Calculated properties

| Formula | Symmetry | System | Theory | Remark | Result | experiment |
|---|---|---|---|---|---|---|
| NaO | #189 | -0.8% (11-20) biaxial strain | PBE | - | strain energy per atom 0.703 meV atom⁻¹; average in-plane stress (tensile positive) -0.864 GPa | - |
| Zr4CAs4 | #139 | (001) biaxial strain, ε_∥ = -3.6%, ε_⊥ = 0 | PBEsol | - | strain energy per atom 45.59 meV atom⁻¹; average in-plane stress (tensile positive) -8.339 GPa | - |
| SiO2 | P6222 | -0.75% uniaxial strain along [1-100] | PBEsol | - | a 5.059 Å; c 5.588 Å; mass density 2.407 g/cm3; nearest-neighbor distance averaged over all atoms 1.616 Å; shortest bond length from Si to its first coordination sphere 1.616 Å; d_max from Si to its first coordination shell 1.617 Å | unstrained SiO2 (high quartz (hexagonal), P6222): a = 5.01, c = 5.47 Å (high-temperature form); unstrained SiO2 (high quartz (hexagonal, called α in source), P6222): density 2.533 g/cm³ (high-temperature form) |
| GaInSeTe | #132 | - | LDA | doubtful: it includes the strain energy of another functional's geometry | ΔH_f -0.34 eV/atom | - |
| W2TeSe3 | - | sheet | PBEsol | - | hole eff. mass (directional harmonic avg.) 0.474 mₑ | - |
| Sn4PtCo | #123 | - | MACE-MPA-0 (machine-learned potential) | - | isotropic shear modulus μ (Hill approximation) 30.26 GPa; aggregate Young's modulus Y (VRH) 81.39 GPa; elastic constant C11 123.1 GPa; elastic constant C12 73.26 GPa; elastic constant C13 60.81 GPa; elastic constant C33 150.9 GPa | - |
| GaSbTe3 | - | sheet, on the lattice of InSbTe3 | PBEsol | doubtful | electron work function 4.91 eV | - |
| V2Ta2BaO11 | #166 | - | PBE+U | - | net magnetic moment μ 0.00 μB/atom | - |
| Mn3SO6 | #146 | - | PET-OMat-S (machine-learned potential) | - | bulk modulus B 131 GPa | - |
| Sr8Rb2Si3S5 | #42 | - | PBEsol | doubtful | average DOS within approximately ±0.4 eV of the Fermi level 0.465 states/eV per atom | - |
| Al2SeS | R3m | - | PBE+D3(BJ) | - | a 3.637 Å; c 47.96 Å; mass density 2.993 g/cm3; nearest-neighbor distance averaged over all atoms 2.382 Å; shortest bond length from Al to its first coordination sphere 2.337 Å; d_max from Al to its first coordination shell 2.570 Å | - |
| MoCr6Ba4O16 | #42 | - | PBE+U | - | volume per atom 19.5 Å³ per atom | - |
| Mg5Zn3S7Se | P3m1 | - | PBE | - | mass density 2.877 g/cm3; nearest-neighbor distance averaged over all atoms 2.424 Å; a 3.987 Å; c 26.03 Å; ⟨d_NN⟩ (Mg site, 4-fold coordination) 2.461 Å | - |
| GeZrO3 | Pm-3m | - | SevenNet-l3i5 (machine-learned potential) | - | isotropic shear modulus μ (Hill approximation) 54.21 GPa; aggregate Young's modulus Y (VRH) 145.4 GPa; elastic constant C11 301.1 GPa; elastic constant C12 78.40 GPa; elastic constant C44 31.95 GPa; Poisson's ratio (Voigt–Reuss–Hill average) 0.341 | - |
| GaAl3P2As2 | #42 | - | PBE | - | ΔH_f -0.51 eV/atom | - |
| FeCr3Si4 | #146 | - | LDA | doubtful: it includes the strain energy of another functional's geometry | ΔH_f -0.34 eV/atom | - |
| TiWTaN3 | #190 | - | MACE-MPA-0 (machine-learned potential) | - | ΔH_f -0.90 eV/atom | - |
| ordered MnS0.5Te0.5 | #156 | - | PET-OMat-S (machine-learned potential) | not the ground state; without LO-TO splitting | maximum zone-center phonon frequency (no LO-TO splitting) 279 cm⁻¹ | - |
| PtZrGe | #216 | - | LDA | - | CBM effective mass 1.10 mₑ | - |
| InCu2 | #194 | constrained to the Au2In lattice | LDA | - | average DOS within approximately ±0.2 eV of the Fermi level 0.330 states/eV per atom | - |
| ordered In0.25Ga0.75Se | #156 | +1% (0001) biaxial strain | r²SCAN+rVV10 | - | volume per atom 26.0 Å³ per atom | - |
| cubic WMgSr2O6 | - | +1.2% (001) biaxial strain | PBEsol | - | strain energy per atom 2.722 meV atom⁻¹; average in-plane stress (tensile positive) 3.296 GPa | - |
| calcite-type ZnCO3 | - | - | PBEsol | without LO-TO splitting | maximum zone-center phonon frequency (no LO-TO splitting) 1401 cm⁻¹ | highest zone-centre phonon 1408 cm⁻¹ (powder, Raman) |
| TiWO4 | #119 | - | PBEsol | - | volume per atom 10.8 Å³ per atom | - |
| HgZnSeTe | R3m | -3% biaxial strain in the (10-10) plane | r2SCAN | - | volume per atom 28.0 Å³ per atom | - |
| MoTaB4 | #187 | - | WC | - | theoretical bandgap energy 0.00 eV | - |
| ordered KCl0.5Br0.5 | #166 | (0001) biaxial strain, ε_∥ = -3%, ε_⊥ = 0 | vdW-DF2 | - | minimum optical phonon frequency ω_min at the Γ point (imaginary modes negative) 99.96 cm⁻¹ | - |
| Ir5Ru3 | #38 | (001) biaxial strain, ε_∥ = +2.4%, ε_⊥ = 0 | PBEsol | - | theoretical bandgap energy 0.00 eV | - |
| TiSi2O6 | #21 | 12 GPa | SevenNet-0 (machine-learned potential) | - | volume per atom 14.4 Å³ per atom | - |
| Hf2MgO5 | #63 | -1% (010) biaxial strain | SevenNet-0 (machine-learned potential) | - | volume per atom 13.3 Å³ per atom | - |
| NiPtCoFe | #47 | +2.4% (010) biaxial strain | PBEsol | - | net magnetic moment μ 1.39 μB/atom | unstrained Fe0.25Co0.25Ni0.25Pt0.25 (alloy, Fm-3m): saturation moment per atom 1.456 μB (50 K, isothermal magnetization curve) |
| FeAsS | P21/c | - | HSEsol | doubtful: the k-points may have missed a band edge, or a crossing of bands | theoretical bandgap energy 1.44 eV | band gap 0.78 eV |